r2SCAN gives spinel CdAl2S4 (Fd-3m) a volume of 19.5 Å^3/atom. As measured, CdAl2S4 (I-4) has a volume of 22.82 Å³/atom (diffraction).

r2SCAN+rVV10 gives As2Sb2Th3 (I2_13) a volume of 27.4 Å^3/atom.

r2SCAN predicts that BaPb6Sn2 (Immm) has a volume of 32.6 Å^3/atom.

r2SCAN gives HfLi2O3 (Cmmm) a volume of 10.6 Å^3/atom.

r2SCAN gives C2CdTi3 MAX phase a volume of 13.3 Å^3/atom.

HSEsol gives columbite-type CdO6V2 a volume of 10.7 Å^3/atom. In the lab, CdO6V2 (C2/m) shows a volume of 12.01 Å³/atom (diffraction).

r2SCAN+rVV10 gives Nb3S2 (Pnma) a volume of 15.7 Å^3/atom.

r2SCAN gives CoFe5 (Cmmm) a volume of 11.6 Å^3/atom.

r2SCAN gives La3NS3 (Pnma) a volume of 24.3 Å^3/atom.

HSEsol gives Ag2HgS3SnTe (Cm) a volume of 25.7 Å^3/atom.

r2SCAN+rVV10 gives GeMgNa2Te4 (C2) a volume of 31.4 Å^3/atom.

r2SCAN+rVV10 gives OsPa2 (I4/mcm) a volume of 21.7 Å^3/atom.

r2SCAN predicts that Sr2Al2SiO7 (P21) has a volume of 13.5 Å^3/atom.

r2SCAN gives Ag7Al3 (Amm2) a volume of 16.5 Å^3/atom.

r2SCAN+U predicts that Cu4Mo5O17 (P-1) has a volume of 12.2 Å^3/atom. Experimentally, it has a volume of 12.15 Å³/atom (diffraction).

r2SCAN+rVV10 gives beta-B2Mo (R-3m) a volume of 9.1 Å^3/atom. Experimentally, B2Mo (P6/mmm) has a volume of 8.14 Å³/atom (diffraction).